Calculated properties

The (110) surface of zinc-blende GaSb (space group F-43m) (4.3 Å film) was studied in DFT-PBE, where its calculated minimum direct band gap equals 1.398 eV. Experiment gives bulk GaSb (zinc blende, F-43m) a band gap of 0.73 eV (300 K, direct).

A (010) slab of Si2GeN4 (space group P21/m) (5.9 Å thick) was studied in PBE+D3(BJ), where its calculated minimum direct band gap equals 1.695 eV.

A (11-20) slab of ZnSiP2 (space group R3m) (7.5 Å thick) was studied in DFT-PBE, where its calculated minimum direct band gap equals 0.885 eV. When bulk ZnSiP2 (I-42d) is measured, the smallest direct gap is 2.96 eV (300 K, electroreflectance).

Within DFT-PBE, ordered GaP0.5As0.5 (space group P3m1) is found to have a calculated minimum direct band gap of 0.936 eV. In experiments on GaP0.5As0.5 (alloy, F-43m), the smallest direct gap is 2.04 eV (polycrystal, 1e+17 carriers per cm³, 300 K, electroreflectance).

Within DFT (LDA), a sheet of Sb2SeTe2 (space group R3m) (1 layer thick) is found to have a calculated minimum direct band gap of 0.940 eV. In the lab, bulk Sb2SeTe2 (alloy, R-3m) shows a band gap of 0.24 eV (300 K, infrared transmission).

A (100) slab of Ga3AsSb2 (space group I-4m2) (4.2 Å thick) was studied in PBE+D3(BJ), where its calculated minimum direct band gap equals 0.760 eV.

Within HSE06@PBE, the (001) surface of Ag2CO3 (space group P21/m) (4.9 Å film) is found to have a calculated minimum direct band gap of 3.304 eV.

Within revPBE+D3(BJ), a sheet of BiSbSeTe2 (space group R3m) (1 layer thick) is found to have a calculated minimum direct band gap of 1.097 eV.